formula, space group, case, experiment, theory, remark, V/N [A^3/atom]
Cr3Si-type Mo3Si, -, -4.5% axial strain in the [001] direction, unstrained Mo3Si (Pm-3n): volume 14.61 Å³/atom (diffraction), PBEsol, -, 14
tellurobismuthite (Bi2Te3), -, +2.4% axial strain in the [0001] direction, unstrained Bi2Te3 (R-3m): volume 33.95 Å³/atom (diffraction), r²SCAN+D3(BJ), -, 35
Co5Al4, I4/mmm, -, -, r2SCAN, -, 12
Ag2BiSbS2Cl4, Amm2, -, -, rev-vdW-DF2, -, 24
XeF2, I4/mmm, -0.75% uniaxial strain along [001], -, LDA, -, 18
Sr2CdSb2, Cmc21, -, -, HSE06, -, 34
V2TiZr2N5, R3m, +1.5% axial strain in the [0001] direction, -, PET-OMat-S (machine-learned potential), -, 10
TaPd6Zn, P4/mmm, -, -, r²SCAN+SOC, -, 15
GaSb2Se, C2/m, initial symmetry P-1, -, r2SCAN, doubtful: it relaxed to a cell whose proportions differ from the given one's by over 8%, 33
In3AlN2As2, Cm, -, -, PET-MAD-S 1.6 (machine-learned potential), -, 20
Pb5C3Ge2, P3m1, -, -, rev-vdW-DF2, -, 25
SrMg2Hg2, I4/mmm, -, -, HSE06, -, 27